| Formula | Symmetry | Case | Theory | Remark | Result | observed |
|---|---|---|---|---|---|---|
| Bi₂Sb₄SeTe₈ | C2/m | 2D sheet, thickness of 2 layers | r2SCAN+D4 | - | ionization energy 4.97 eV | - |
| Hf₂NiSi₂ | P4/mbm | neutral vacancy on the Si sublattice (V_Si), 30-atom simulation cell, with respect to the elemental phases | HSE06 | doubtful: it includes the strain energy of another functional's geometry | ΔEf 2.63 eV | - |
| Ag₂La₅Sb | I4/mcm | - | HSE12 | - | D(E) averaged from about 0.4 eV below to about 0.4 eV above EF 0.834 states/eV per atom | - |
| Fe2CoPt | I-4m2 | (100) surface, 5.4 Å film | PBEsol | - | magnetic moment per atom 1.97 μB per atom | - |
| PdNiSn2 | P-3m1 | - | PBEsol | - | frequency of the lowest Γ-point optical mode (negative values denote imaginary frequencies) 135.2 cm^-1 | - |
| CGaZr₂ | R3m | (112̄0) face, 8.2-Å-thick slab | PBEsol | - | work function Φ 2.86 eV | - |
| Hf3ZrCo4Zn2 | C2 | - | r²SCAN | - | mean interatomic distance between hafnium and its 15 nearest neighbouring atoms 2.967 Å; mean interatomic distance between zirconium and its 15 nearest neighbouring atoms 2.971 Å | - |
| Fe₃O₃S₂Sr₂ | Pbam | neutral vacancy on the O sublattice (V_O) (6-fold site), 40 atoms/cell | PBEsol | - | D(E) averaged from about 0.4 eV below to about 0.4 eV above EF 0.549 states/eV per atom; spin polarisation near the Fermi level -48.82 %; total spin magnetic moment of the cell 41.6 μ_B; largest on-site spin moment 3.086 μ_B | - |
| ordered Mg₀.₂₅Cd₀.₂₅Zn₀.₅O | Cmmm | neutral antisite Mg on the Cd sublattice (Mg_Cd), 32 atoms/cell | r2SCAN+D4 | - | calculated largest energy gap near the Fermi level 1.645 eV; calculated energy gap between occupied and unoccupied states 1.645 eV | - |
| ClCrS | Pmmn | 2D sheet, 1-layer slab | r2SCAN+rVV10 | - | E_vac − E_CBM 5.68 eV | - |
| beta-P₂W | - | (100) face, 6.3-Å-thick slab | GAM | doubtful: it includes the strain energy of another functional's geometry | E_surf 2.25 J m⁻² | - |
| ceria (CeO2) | Fm-3m | (111) surface, 6.2 Å film | r2SCAN+SOC | - | ionization energy 6.47 eV | CeO2 (Fm-3m): ionisation energy 7.55 eV (film, (111) face, photoelectron spectroscopy) |
| trirutile O₆V₂W | - | Mn-for-W substitution (Mn_W), 1 out of 4 | r2SCAN+rVV10 | - | ΔE_sub 0.61 eV | - |
| AsGePZn | Cc | (010) face, 15.7-Å-thick slab | r²SCAN | - | ionization energy 5.32 eV | - |
| Ag₁₀BaZn₂ | P1̄ | neutral vacancy on the Zn sublattice (V_Zn), 26 atoms/cell | r²SCAN | - | D(E) averaged from about 0.4 eV below to about 0.4 eV above EF 0.316 states/eV per atom | - |
| Hf₂Se₆Zr | P3̄1m | - | MN12-SX | - | calculated energy gap 1.29 eV | - |
| Al₃Hf₂Ru | R3̄m | neutral vacancy on the Hf sublattice (V_Hf), 24-atom simulation cell, with respect to the elemental phases | LDA | doubtful: it includes the strain energy of another functional's geometry | ΔEf 3.09 eV | - |
| CsCl-type InPd | - | - | HSE03 | - | D(E) averaged from about 0.4 eV below to about 0.4 eV above EF 0.286 states/eV per atom | - |
| Al | I4/mmm | substitutional Ir (Ir_Al), doped with 6.25% iridium | vdW-DF-cx | - | D(E) averaged from about 0.4 eV below to about 0.4 eV above EF 0.400 states/eV per atom | - |
| Cd2SnGeAs4 | I-42m | (100) surface, 14.7 Å film | r2SCAN+D3(BJ)-ATM | doubtful: it includes the strain energy of another functional's geometry | E_surf 0.78 J m⁻² | - |
| IrMg₄PtSi₂ | P6̄m2 | (112̄0) face, 10.5-Å-thick slab | r²SCAN | - | E_surf 1.34 J m⁻² | - |
| γ-Li₃PS₄ | - | Cl-for-S substitution (Cl_S) (site 1 of 3), 1 out of 16 | HSE06 | doubtful: a label or description may not fit the structure that was computed | average distance from the dopant site to its nearest neighbor 2.261 Å | - |
| Cu₂Pd₈Pt | C2/m | - | PBEsol | - | D(E) averaged from about 0.4 eV below to about 0.4 eV above EF 1.357 states/eV per atom | - |
| Ba₃O₉SrTa₂ | P3̄m1 | Ir-for-Ta substitution (Ir_Ta), 1 out of 4 | LC-ωPBE | - | total spin magnetic moment of the cell 2 μ_B; largest on-site spin moment 1.346 μ_B | - |